Simulation summary

Compound & Space group & System & measured & Theory & Remark & Result \\
\hline
orthorhombic Cu2MgSiS4 & Pmn21 & - & a = 7.563, b = 6.448, c = 6.179 Å (single crystal, single-crystal X-ray diffraction, on the paper's own axes) & r2SCAN0 & - & a 7.543 Å; lattice parameter b 6.442 Å; lattice parameter c 6.175 Å \\
orthorhombic CsCdAuS2 & Cmme & - & a = 6.583, b = 14.055, c = 6.037 Å (diffraction, on the paper's own axes) & DFT (PBEsol) & - & a 6.544 Å; lattice parameter b 13.787 Å; lattice parameter c 6.083 Å \\
CdCl2-type CoCl2 & - & - & formation enthalpy = -312.5 kJ/mol (hexagonal, 298 K) & HSEsol & - & ΔH_f -1.24 eV per atom \\
calcite-type MgCO3 & - & - & - & RPBE & - & calculated E_g (direct) 5.72 eV \\
α-CuSCN & - & - & volume = 16.53 Å³/atom (diffraction) & RPBE & - & volume 17.9 A^3/atom \\
FeB-type TiSi & Pnma & - & - & r2SCAN+D3 & - & volume 14.5 A^3/atom \\
orthorhombic BiCu3S3 & P212121 & - & - & PBE+D3 & it relaxed far from the starting structure; the highest of several in any direction & zone-center LO phonon frequency 355 1/cm \\
La3CuO2S3 & Pnma & on the r2SCAN structure & - & r2SCAN0 & - & calculated bandgap energy 2.72 eV \\
γ′-Ni3Al & - & - & shear modulus = 77.3 GPa (L1_2), Young's modulus = 200 GPa (L1_2, 298 K), Poisson's ratio = 0.3 (L1_2), C11 = 224 GPa (single crystal), C12 = 147.9 GPa (single crystal, 300 K) & revPBE & - & isotropic modulus of rigidity 84.5 GPa; polycrystalline elastic modulus E 218 GPa; ν_iso 0.289; C11 234 GPa; C12 141 GPa; C13 141 GPa \\
zinc-blende BP & - & - & Debye temperature = 980 K (sphalerite, approximate) & RPBE & - & v_L 11.2 km/s; transverse sound velocity 7.39 km/s; Debye temperature T_D 1051 K \\
β-LiGaO2 & - & - & - & HSE06 hybrid DFT & - & bulk modulus B_0 94 GPa \\
rock-salt CrN & Fm-3m & single point on the r2SCAN geometry & - & CAM-B3LYP & - & calculated E_g (direct) 4.50 eV \\
hexagonal CrH & P63/mmc & - & - & r2SCAN meta-GGA & - & Cr spin moment 2.35 μB \\
Magnéli phase V5O9 & - & - & volume = 9.99 Å³/atom (diffraction) & r2SCAN+D3 & - & volume 9.9 A^3/atom \\
trigonal SrBi2O6 & P-31m & single point on the r2SCAN geometry & optical gap = 2.0 eV (diffuse reflectance) & an optimally tuned hybrid with spin-orbit coupling & - & calculated bandgap energy 3.30 eV \\
L21 Fe2MnSi & - & - & ordered moment = 2.3 μB (L2_1 full Heusler, for Mn, neutron diffraction) & revTPSS & - & Fe spin moment 0.61 μB; Mn spin moment 2.42 μB \\
HgIn2Te4 & I-42m & - & a = 6.186, c = 12.37 Å (defect stannite) & PBE0 & - & a 6.255 Å; lattice parameter c 12.824 Å \\
Cu4O3 & I41/amd & - & - & vdW-DF2 & in its own antiferromagnetic order & net magnetic moment μ 0.00 Bohr magnetons per atom \\
cuprostibite (Cu2Sb) & - & - & formation enthalpy = -12 kJ/mol, or -0.04 eV/atom (thermochemical compilation) & revPBE & - & ΔH_f 0.03 eV per atom \\
tetragonal Hf2Au & I4/mmm & - & volume = 20.19 Å³/atom (diffraction) & r2SCAN-L & - & volume 20.5 A^3/atom \\
kotoite-type Ni3(BO3)2 & - & - & - & revPBE & - & ΔH_f -1.30 eV per atom \\
CsSmCdSe3 & Cmcm & - & volume = 31.66 Å³/atom (153 K, diffraction) & DFT (PBE) & - & volume 33.8 A^3/atom \\
C15 TmPt2 & - & - & - & AM05 & - & ΔH_f -1.10 eV per atom \\
γ-Ag2WO4 & - & - & a = 9.35 Å (powder) & BLYP & - & a 9.635 Å \\
Heusler Ni2MnSn & Fm-3m & - & formation enthalpy = -118.8 kJ/mol (298 K, direct reaction calorimetry) & vdW-DF-cx & - & ΔH_f -0.17 eV per atom \\
orthorhombic BeSiN2 & - & - & - & rVV10 & - & isotropic modulus of rigidity 175 GPa; polycrystalline elastic modulus E 414 GPa; ν_iso 0.181; C11 486 GPa; C12 112 GPa; C13 69.3 GPa \\
Y5Si3 & P63/mcm & - & - & RPBE & - & volume 25.3 A^3/atom \\
tetragonal MnSn2 & I4/mcm & - & formation enthalpy = -27.4 kJ/mol (tetragonal, 298 K) & r2SCAN meta-GGA & - & ΔH_f 0.01 eV per atom \\
NaV2O4 & C2/c & - & - & r2SCAN meta-GGA & - & ΔH_f -2.54 eV per atom \\
perovskite HoCoO3 & - & - & a = 5.416, b = 7.375, c = 5.144 Å (diffraction, on the paper's own axes) & B3LYP & - & a 5.446 Å; lattice parameter b 7.390 Å; lattice parameter c 5.160 Å \\
orthorhombic KIn(TeO3)2 & Pnma & single point on the r2SCAN geometry & - & G₀W₀@HSE06 & - & calculated bandgap energy 5.34 eV \\
cubic Laves phase CeAl2 & - & - & a = 8.064 Å (C15 Cu2Mg type) & vdW-DF-cx & - & a 7.900 Å \\